Y3Sc2Ga2N7 (space group I4/mmm), on the lattice of Y3Sc2In2N7 by LDA → calculated smallest direct gap 0.168 eV
NaBaSb (space group F-43m, no. 216) by HSE06 → calculated smallest direct gap 2.169 eV
In6P5Sb (space group C222, no. 21) by HSE06 → calculated smallest direct gap 0.943 eV [experimental value: In6P5Sb (alloy, F-43m): band gap 1.03 eV (film, 10 K, fit to optical absorption spectrum)]
chalcopyrite AgAlSe2 (space group I-42d, no. 122) by evGW0@PBEsol → calculated smallest direct gap 2.355 eV [experimental value: band gap 2.55 eV (chalcopyrite)]